Simulation summary

Task: estimate the GFN1-xTB (tight binding) result for Si5Sn (Imm2, no. 44) (-1% (001) biaxial strain) (remark: without LO-TO splitting).
Answer: top optical phonon 486 cm⁻¹

Task: estimate the MACE-MPA-0 (machine-learned potential) result for CdHgSTe (P3m1, no. 156) (remark: without LO-TO splitting).
Answer: top optical phonon 204 cm⁻¹

Q: What does DFT (PBE) give for M'-YTaO4 (P2/c) (+1.6% biaxial strain in the (001) plane) (remark: without LO-TO splitting)?
A: The top optical phonon is 776 cm⁻¹.
Experiment gives unstrained YTaO4 (M' (modified monoclinic), P2/c) a highest zone-centre phonon of 818 cm⁻¹ (powder, Raman-active modes only, Raman spectroscopy).

Task: estimate the r2SCAN meta-GGA result for Cd3In (Pm-3m, no. 221) (remark: without LO-TO splitting).
Answer: top optical phonon 117 cm⁻¹

Q: What does DFT-LDA give for wurtzite GeSi (P6_3mc, no. 186) (+2.4% (0001) biaxial strain) (remark: without LO-TO splitting)?
A: The top optical phonon is 404 cm⁻¹.
Measurements on Si0.5Ge0.5 (diamond-type random alloy, Fd-3m) find a highest zone-centre phonon of 490 cm⁻¹ (film, 300 K, Raman scattering).

Q: What does GFN1-xTB (tight binding) give for hcp copper (remark: without LO-TO splitting)?
A: The top optical phonon is 148 cm⁻¹.

Task: estimate the DFT-LDA result for a two-dimensional crystal of Sb2SeTe2 (in-plane strain: +3.6%, biaxial) (remark: without LO-TO splitting).
Answer: top optical phonon 172 cm⁻¹

Q: What does DFT (PBEsol) give for chalcopyrite zinc silicon phosphide (I-42d, no. 122) (remark: without LO-TO splitting)?
A: The top optical phonon is 483 cm⁻¹.
Measurements on it find a highest zone-centre phonon of 494 cm⁻¹ (optical phonon spectroscopy).

Task: estimate the PET-MAD-S 1.6 (machine-learned potential) result for Cd6STe5 (P-4m2, no. 115) (remark: without LO-TO splitting).
Answer: top optical phonon 233 cm⁻¹

Task: estimate the DFT (PBE) result for O5TiW (Amm2, no. 38) (remark: without LO-TO splitting).
Answer: top optical phonon 827 cm⁻¹

Q: What does CHGNet 0.3.0+D3(BJ) (machine-learned potential) give for 2H-tungsten diselenide (ε_[11-20] = +3%, uniaxial) (remark: without LO-TO splitting)?
A: The top optical phonon is 284 cm⁻¹.
As measured, unstrained WSe2 (P63/mmc) has a highest zone-centre phonon of 310 cm⁻¹ (resonant Raman scattering).

Q: What does revPBE give for HgZnS2 (P3m1) (remark: without LO-TO splitting)?
A: The top optical phonon is 297 cm⁻¹.

Task: estimate the rigid-ion Morse (force field) result for α-lithium oxide (+2.4% (110) biaxial strain) (remark: without LO-TO splitting).
Answer: top optical phonon 541 cm⁻¹
Experimentally, unstrained Li2O (antifluorite, Fm-3m) has a highest zone-centre phonon of 520 cm⁻¹ (powder, Raman spectroscopy).

Q: What does MACE-MPA-0 (machine-learned potential) give for yttrium orthoaluminate (R32, no. 155) (remark: without LO-TO splitting)?
A: The top optical phonon is 676 cm⁻¹.

Q: What does DFT-LDA give for a two-dimensional crystal of PbSe2Zn (remark: without LO-TO splitting)?
A: The top optical phonon is 265 cm⁻¹.

Q: What does SevenNet-0 (machine-learned potential) give for aluminum antimonide (Pmmn, no. 59) (+1.6% (100) biaxial strain) (remark: doubtful; without LO-TO splitting)?
A: The top optical phonon is 132 cm⁻¹.
When unstrained AlSb (F-43m) is measured, the highest zone-centre phonon is 319 cm⁻¹ (infrared reststrahlen reflectivity).

Task: estimate the DFT (PBEsol) result for O4TeZn (F-43m, no. 216) (remark: without LO-TO splitting).
Answer: top optical phonon 884 cm⁻¹

Q: What does DFT (PBEsol) give for wurtzite aluminum arsenide (P6_3mc, no. 186) (ε_[11-20] = -2.4%, uniaxial) (remark: without LO-TO splitting)?
A: The top optical phonon is 363 cm⁻¹.
In experiments on unstrained AlAs (zinc blende, F-43m), the highest zone-centre phonon is 363 cm⁻¹ (Raman).

Task: estimate the DFT (PBE) result for Al2InN3 (P3m1, no. 156) (ε_[11-20] = +3%, uniaxial) (remark: without LO-TO splitting).
Answer: top optical phonon 755 cm⁻¹

Task: estimate the PBE+D3(BJ) result for WS2 (P63/mmc) (+2% biaxial strain in the (0001) plane, other dimensions held) (remark: without LO-TO splitting).
Answer: top optical phonon 427 cm⁻¹
When unstrained WS2 (P63/mmc) is measured, the highest zone-centre phonon is 438.3 cm⁻¹ (powder, 300 K, infrared reflectance).

Q: What does RPBE give for RuPt (P4/mmm) (remark: without LO-TO splitting)?
A: The top optical phonon is 192 cm⁻¹.

Q: What does DFT (PBEsol) give for CuGaS2 (P4/mmm) (+3% uniaxial strain along [001]) (remark: without LO-TO splitting)?
A: The top optical phonon is 279 cm⁻¹.
Experiment gives unstrained CuGaS2 (chalcopyrite, I-42d) a highest zone-centre phonon of 372 cm⁻¹ (Raman spectroscopy).

Q: What does SevenNet-0 (machine-learned potential) give for Co3Rh3TiW (P-4m2, no. 115) (remark: without LO-TO splitting)?
A: The top optical phonon is 199 cm⁻¹.

Q: What does PET-OMat-S+D3(BJ) (machine-learned potential) give for Al4SSeTe2 (P3m1, no. 156) (remark: without LO-TO splitting)?
A: The top optical phonon is 451 cm⁻¹.